Computed values

formula  space group  case  method  remark  ε_s  expt.
Al₂GaN₃  Immm  (001) plane strained biaxially by +2%, remaining dimensions unchanged  GGA-PBE  -  37  -
lithium hexafluoroarsenate  R3̄  same cell size and shape as LiPF₆  GGA-PBEsol  -  5  -
4H-SiC  P63mc  at 12 GPa, started as P63mc (form 1)  GGA-PBEsol  -  10  SiC (4H, P63mc) at ambient pressure: static permittivity 10.2
body-centered tetragonal zinc oxide  -  -  GGA-PBE  doubtful  10  ZnO (P63mc): static permittivity 9.26
cubic aluminum nitride  F4̄3m  uniaxial strain ε = +1% along [001]  GGA-PBE  -  9  AlN (F-43m): static permittivity 8.07 (film, from the ellipsometric dielectric function)
ScInN2  C2/m  -  GGA-PBEsol  -  47  -
WSSe  P-3m1  -  PBE+D3(BJ)  -  13  -
delafossite CuO₂Sc  R3̄m  -  r2SCAN+D3(BJ)  -  12  -
Al₄As₅Ga  Imm2  uniaxial strain ε = -0.5% along [001]  LDA  -  12  -
α-lithium oxide  -  -  GGA-PBEsol  -  7  static permittivity 6 (at 7-15 GHz, before irradiation, microwave cavity perturbation)
GaN₂Sc  P3m1  -  GGA-PBEsol  -  13  -
CaI2  Pnnm  -0.8% uniaxial strain along [010]  r²SCAN  -  7  -
ClKO₃  R3m  same cell size and shape as KO₃Br  GGA-PBE  -  8  unstrained ClKO3 (P21/m): static permittivity 5.1 (298 K, at 2 MHz)
magnesium phosphide  P3̄m1  -  GGA-PBEsol  -  21  -
wurtzite GaN  P63mc  -  RPBE  -  11  static permittivity 9 (hexagonal, 298 K)
marcasite-type OsP2  Pnnm  +1.6% uniaxial strain along [010]  GGA-PBEsol  doubtful  30  -
tetragonal silver gallium sulfide  -  -  GGA-PBE  doubtful  11  static permittivity 8.37 (chalcopyrite)
CaCd₂P₂  P3̄m1  -  GGA-PBEsol  doubtful  22  -
CaFBr  P4/nmm  on the lattice of CaFCl  GGA-PBEsol  -  9  -
C₄Sn₃Zr  P4̄3m  [001] axis strained by +1.5%, remaining dimensions unchanged  GGA-PBEsol  -  16  -
chalcopyrite beryllium silicon nitride  -  uniaxial strain ε = +1.6% along [001]  GGA-PBEsol  -  9  -
rhombohedral perovskite potassium niobate  -  -  GGA-PBE  -  27  KNbO3 (Amm2): static permittivity 1000 (single crystal, component paired with r42)
wurtzite aluminum antimonide  -  -1.2% (0001) biaxial strain  GGA-PBE  doubtful  13  unstrained AlSb (zincblende, F-43m): static permittivity 11
Mg2GeSiN4  Pc  at 2.5 GPa  r²SCAN  -  8  -
pyrite-type CdS₂  -  uniaxial strain ε = +2% along [111]  GGA-PBEsol  -  15  -
AlGaN₂  P3m1  -  r²SCAN  -  9  -
LiNbO3-type lithium tantalate  -  -  GGA-PBEsol  -  40  static permittivity 47 (LiNbO3 type, single crystal, at 1 kHz)
HfO₆Pb₂Ti  P4mm  -  GGA-PBE  -  106  -
InN₄Sc₂Y  I4̄m2  +1.5% (001) biaxial strain  r²SCAN  doubtful  118  -
wurtzite AlAs  P63mc  +1.5% uniaxial strain along [1-100]  LDA  -  12  unstrained AlAs (zincblende, F-43m): static permittivity 10 (low frequency)
HfZr3O8  C222  -  GGA-PBEsol  -  15  -
K₂NbO₆Ta  Fm3̄m  at 7.5 GPa  LDA  doubtful  254  KTa0.50Nb0.50O3 (alloy): static permittivity 290 (at 12.5 GHz, 350 nm film on R-plane sapphire, resonant cavity)